Calculated properties

Q: What does DFT-HSE06 give for CsCl-type potassium hydride (+1.2% isotropic strain within the (001) plane)?
A: The mean atomic volume is 20.0 A^3/atom.
Experimentally, unstrained KH (Fm-3m) has a volume of 23.15 Å³/atom (diffraction).

Q: What does PET-OMAD-S (machine-learned potential) give for CdN6 (space group C2) (at 10 GPa)?
A: The mean atomic volume is 10.7 A^3/atom.

Task: estimate the rVV10 result for Hf2GeS4Se2 (space group Cm) (-1.5% uniaxial strain along [010]).
Answer: mean atomic volume 23.7 A^3/atom

Q: What does PET-OMat-S (machine-learned potential) give for Sr2MnZnO2S2 (space group Cm, #8)?
A: The mean atomic volume is 20.3 A^3/atom.